monoclinic lutetium tantalate in P2<sub>1</sub>, monoclinic, compare: structure / DFT (PBEsol) / PBEsol equilibrium volume: 11.08 A^3/atom / PBEsol formation energy: -3.249 eV atom⁻¹ [experiment: LuTaO4 (P2/c): volume = 11.92 Å³/atom (diffraction)]
cubic Mn<sub>4</sub>ZrY in F-43m, cubic / r2SCAN meta-GGA / volume: 18.1 A^3/atom
hexagonal USeS in P-62m, hexagonal / r2SCAN meta-GGA / ρ<sub>calc</sub>: 8.73 g/cm^3 / E<sub>hull</sub> (compound itself excluded from the hull): 22 meV atom⁻¹ / E<sub>coh</sub>: 5.35 eV atom⁻¹ / electronic density of states at the Fermi level N(E<sub>F</sub>): 0.04 per eV per atom
monoclinic OsNa<sub>5</sub>O<sub>6</sub> in C2/m, monoclinic / r²SCAN+rVV10 / maximum local magnetic moment: 0.41 μB / volume magnetization μ<sub>0M</sub>: 0.00 T / energetic preference for ferromagnetism over the lowest-lying alternative ordering: -5 meV per magnetic atom
trigonal aluminum phosphate in P-3, trigonal / r2SCAN meta-GGA / calculated energy gap: 6.64 eV [experiment: AlPO4 (phase not stated): optical gap = 8.1 eV]
Cs2NiO3 in Cmme / r²SCAN+rVV10 / maximum local magnetic moment: 1.78 μB / volume magnetization μ<sub>0M</sub>: 0.00 T / energetic preference for ferromagnetism over the lowest-lying alternative ordering: -352 meV per magnetic atom
orthorhombic PtUGe in Pnma, orthorhombic / r2SCAN meta-GGA / magnetization M: 0.00 μB/atom
tetragonal IrLiGe in P4/nmm, tetragonal / DFT (PBEsol) / E<sub>form</sub>: -0.45 eV atom⁻¹
orthorhombic NiSi<sub>3</sub>P<sub>4</sub> in Pmn2<sub>1</sub>, orthorhombic / DFT (PBE) / E<sub>form</sub>: -0.26 eV atom⁻¹
tetragonal lithium boron nitride in I-42d, tetragonal / r2SCAN meta-GGA / ρ<sub>calc</sub>: 2.44 g/cm^3 / E<sub>hull</sub> (compound itself excluded from the hull): 395 meV atom⁻¹ / E<sub>coh</sub>: 3.98 eV atom⁻¹ [experiment: Li3BN2 (α, tetragonal, P42212): density = 1.747 g/cm³ (calculated from X-ray cell)]
Fe4RhPd3 in C2/m / r2SCAN meta-GGA / volume: 13.7 A^3/atom
Y4AsP3 in R-3m / r2SCAN meta-GGA / volume: 23.4 A^3/atom
Li4TeO5 in P-1 / DFT (PBE) / calculated energy gap: 2.76 eV
orthorhombic CuVB in Pnma, orthorhombic, ISPIN = 1 / r2SCAN meta-GGA / shear modulus: 144 GPa / Young's modulus E: 361 GPa
rhombohedral AuNiF<sub>6</sub> in R-3, rhombohedral / HSE06 hybrid DFT / E<sub>form</sub>: -1.44 eV atom⁻¹
Rb2SmScTe4 in R-3m / r²SCAN+rVV10 / volume: 36.1 A^3/atom
rhombohedral LaNa<sub>3</sub>I<sub>3</sub>Br<sub>3</sub> in R3, rhombohedral / r²SCAN+rVV10 / volume: 35.1 A^3/atom
monoclinic VLiRb<sub>2</sub>Br<sub>6</sub> in C2/m, monoclinic / r²SCAN+rVV10 / calculated energy gap: 0.91 eV
tetragonal Na<sub>5</sub>Te<sub>3</sub> in I4/m, tetragonal / r²SCAN+rVV10 / volume: 27.7 A^3/atom
monoclinic Mo<sub>2</sub>W<sub>3</sub>Cl<sub>15</sub> in C2/m, monoclinic / r²SCAN+U+rVV10 / E<sub>form</sub>: -1.15 eV atom⁻¹
tetragonal silver aluminum telluride in I-42d, tetragonal / r²SCAN, on the structure from r²SCAN+rVV10, of the electrons alone / refractive index n (r2SCAN): 2.760 / r²SCAN-calculated refractive index anisotropy Δn: 0.032
monoclinic FeMnF<sub>6</sub> in P2/c, monoclinic / a test of r²SCAN+U's magnetic order (no splitting calculated) / average altermagnetic splitting ⟨ΔE⟩ from HSE06: 0.000 eV
Sr2CuAlO4 in P4/mmm / r²SCAN+rVV10 / E<sub>form</sub>: -2.72 eV atom⁻¹
monoclinic CdBiAgO<sub>4</sub> in P2/m, monoclinic / r²SCAN+rVV10 / E<sub>form</sub>: -0.82 eV atom⁻¹
tetragonal NiCs<sub>3</sub>Br<sub>5</sub> in I4/mcm, tetragonal / DFT (PBE) / ρ<sub>calc</sub>: 3.78 g/cm^3 / E<sub>hull</sub> (compound itself excluded from the hull): 31 meV atom⁻¹ / E<sub>coh</sub>: 2.85 eV atom⁻¹
CuNiF5 in C2/c / r²SCAN+U / volume: 11.4 A^3/atom
KMo2S4 in P-1 / r²SCAN+rVV10 / volume: 21.5 A^3/atom
AgMg2AlS4 in Pnma / HSEsol / calculated direct gap E<sub>g</sub>^dir: 3.75 eV / ρ<sub>calc</sub>: 2.94 g/cm^3 / E<sub>hull</sub> (compound itself excluded from the hull): 40 meV atom⁻¹
triclinic LiMnC<sub>2</sub>O<sub>6</sub> in P-1, triclinic / r²SCAN+U / ρ<sub>calc</sub>: 3.25 g/cm^3 / E<sub>hull</sub> (compound itself excluded from the hull): -18 meV atom⁻¹
FeBr2 in R-3m / r²SCAN+rVV10 / E<sub>form</sub>: -0.70 eV atom⁻¹ [experiment: FeBr2 (P-3m1): formation enthalpy = -57.15 kcal/mol (298 K)]
tetragonal MgRbIBr<sub>2</sub> in P4/mbm, tetragonal / HSE06, on r²SCAN's cells / dE_g/dP (HSE06): 164.2 meV per GPa / V(dE_g/dV) from HSE06: -4.14 eV
rhombohedral NH<sub>4</sub>I<sub>7</sub> in R3m, rhombohedral / r2SCAN meta-GGA / magnetization M: 0.00 μB/atom